CrKCsF5 (space group Cmcm) / PBE+U / max. atomic spin moment ms: 2.890 μ_B
FeRbB3O6 (space group P-1) / PBE+U / E_form: -2.58 eV per atom
zinc-blende AlP (space group F-43m), +3% uniaxial strain along [001], other dimensions held / PBEsol / calculated electronic band gap: 1.41 eV; vs observed: unstrained AlP (cubic, F-43m): band gap = 2.42 eV
BiTi3 (space group P63/mmc) / PBE / lattice parameter a: 6.002 angstrom / c: 4.832 angstrom / crystal density: 7.769 g/cm3 / mean NN distance: 2.885 angstrom / minimum first-shell distance around Ti: 2.846 angstrom / longest Ti bond length in the first coordination shell: 3.156 angstrom
AlGaInP3 (space group P3m1) / GFN1-xTB (tight binding) / bulk elastic modulus: 71 GPa
CoMo2 (space group Fm-3m), 1.5 GPa / LDA (VWN) / calculated electronic band gap: 0.00 eV
PbSrF4 (space group P4/mmm) / HSE06@PBE / calculated electronic band gap: 5.59 eV
t-hafnium oxide / MACE-MPA-0 (machine-learned potential) / C11: 351.8 GPa / C12: 242.3 GPa / C13: 42.95 GPa / C33: 264.4 GPa / C44: -9.72 GPa
NbTaV2O8 (space group C2/m), +1.5% (100) biaxial strain / LDA / magnetic moment per atom: 0.31 μB per atom
anatase titanium dioxide (space group I41/amd), (001) in-plane biaxial strain of +2%, no out-of-plane cell relaxation / PBEsol / lowest Γ-point phonon frequency excluding acoustic modes (imaginary reported as negative): 74.00 1/cm / mean clamped-ion dielectric constant: 6.791 / directionally averaged long-wavelength refractive index: 2.606 / optical anisotropy Δn (ne − no): -0.081; vs observed: unstrained TiO2 (anatase, I41/amd): electronic permittivity = 6.25 (at 600 nm), refractive index = 2.5 (visible light, approximate average value), size of the birefringence = 0.073 (at 589 nm)
Mo2Nb2Se7Te (space group P3m1) / GFN1-xTB (tight binding) / atomic volume: 18.5 Å³ per atom
Pt6FeMn (space group P4/mmm), at the lattice parameters of MnFeNi6 / LDA / magnetic moment per atom: 0.00 μB per atom
Ca2NI (space group R-3m), -3% uniaxial strain along [11-20], other dimensions held / HSE06@PBE / calculated minimum direct band gap: 3.481 eV
NiIrFe2 (space group P2/m) / SCAN (remark: not the ground state) / magnetic moment per atom: 1.64 μB per atom
GeS (space group R3m), -2% biaxial strain in the (0001) plane / LDA / energy relative to the unstrained structure: 6.630 meV/atom / average of the two in-plane principal stresses (tension taken as positive): -2.689 GPa
L10-ordered FePt, -4.5% (110) biaxial strain / PBEsol (remark: not the ground state) / lattice parameter a: 2.713 angstrom / c: 3.486 angstrom / crystal density: 16.32 g/cm3 / mean NN distance: 2.523 angstrom / minimum first-shell distance around Fe: 2.523 angstrom / longest Fe bond length in the first coordination shell: 2.713 angstrom; vs observed: unstrained FePt (CuAu type (L1_0), P4/mmm): a = 2.719, c = 3.722 Å (primitive tetragonal cell, c/a = 1.369); unstrained FePt (tetraferroplatinum, P4/mmm): density = 15.07 g/cm³
Ta2MoSi6 (space group C222) / PBEsol / atomic volume: 14.0 Å³ per atom
V3Ta2CN4 (space group Amm2) / PBEsol / atomic volume: 9.4 Å³ per atom
SiSn (space group P63/mmc) / PBE / crystal density: 5.291 g/cm3 / mean NN distance: 2.850 angstrom / lattice parameter a: 3.907 angstrom / c: 6.969 angstrom / minimum Sn–neighbor distance d_min: 2.850 angstrom
CsCl-type SiCo (space group Pm-3m) / MACE-MPA-0 (machine-learned potential) (remark: doubtful: the cell is unstable against strain in DFT) / bulk elastic modulus: 264 GPa; vs observed: SiCo (P213): bulk modulus = 207 GPa
CuPt-ordered Ga2AsSb (space group R3m), -3% uniaxial strain along [1-100], other dimensions held / MACE-MPA-0 (machine-learned potential) / energy relative to the unstrained structure: 7.108 meV/atom / applied uniaxial stress (σ > 0 for tension): -2.889 GPa
TlSe-type thallium monosulfide, at the lattice parameters of TlSe / LDA / calculated minimum direct band gap: 0.760 eV; vs observed: TlS (TlS II, α-NaFeO2 type, R-3m): optical gap = 1.0 eV (298 K, high-pressure phase retained at ambient pressure, uncertainty 0.1 eV, optical absorption)
MoWN2 (space group P-3m1), +2% (11-20) biaxial strain / PET-OMAD-S (machine-learned potential) / energy relative to the unstrained structure: 16.39 meV/atom / average of the two in-plane principal stresses (tension taken as positive): 13.31 GPa
Cu4NH (space group P-43m), -2.4% (001) biaxial strain / PET-OMat-S (machine-learned potential) / atomic volume: 10.8 Å³ per atom